pyrochlore Bi2Ir2O7: theory against experiment

Band gap
- calculated, WC: 0.00 eV
- calculated, LAK: 0.00 eV
- calculated, vdW-DF-C09: 0.00 eV
- calculated, LDA: 0.00 eV
- calculated, r2SCAN+rVV10: 0.00 eV
- calculated, BLYP: 0.00 eV
- calculated, mBEEF: 0.00 eV
- calculated, HSE06: 0.00 eV
- calculated, AM05: 0.00 eV
- calculated, r2SCAN: 0.00 eV
- calculated, HLE17: 0.00 eV
- calculated, PBEsol: 0.00 eV
- calculated, r2SCAN-L: 0.00 eV
- calculated, optB86b-vdW: 0.00 eV
- experiment: 0 eV (a metal, no gap)

Lattice constant a
- calculated, r2SCAN: 10.36 Å
- experiment: 10.331 Å (pyrochlore, powder, X-ray diffraction)
- experiment: 10.325 Å (cubic pyrochlore, powder, quoted from earlier report)